Computed values

crystal; space group; case; functional; volume per atom [A^3/atom]; observed
VZnGa; P63/mmc; -; r2SCAN meta-GGA; 14; -
hexagonal Ti3Sn; -; -1% biaxial strain in the (0001) plane; GGA-PBEsol; 17; -
HgScAu; P63/mmc; -; GGA-PBEsol; 19; -
RbSmO2; R-3m; -1.5% uniaxial strain along [0001]; GGA-PBEsol; 17; unstrained RbSmO2 (R-3m): volume = 18.23 Å³/atom (diffraction)
α-elemental nitrogen; Pa-3; at 4 GPa; r²SCAN+D3(BJ); 14; -
WRuCu; I4mm; -2% biaxial strain in the (110) plane; GGA-PBEsol; 13; -
dihafnium nitride; P42/mnm; -; r²SCAN-L; 15; -
Cs2HfBr5I; I4mm; -2% biaxial strain in the (110) plane; MACE-MPA-0+D3(BJ) (machine-learned potential); 36; -
CoPt2Cu2; P-3m1; -2.4% uniaxial strain along [0001]; EAM (force field); 12; -
Hf2CAs; P63/mmc; +1% biaxial strain in the (0001) plane; HSE06 hybrid DFT; 16; -
delta-tungsten monocarbide; -; +2.4% uniaxial strain along [1-100]; PET-MAD-S 1.6 (machine-learned potential); 11; unstrained WC (P-6m2): volume = 10.38 Å³/atom (diffraction)
Mg3Pt4Ga; P4/mmm; -; r2SCAN meta-GGA; 15; -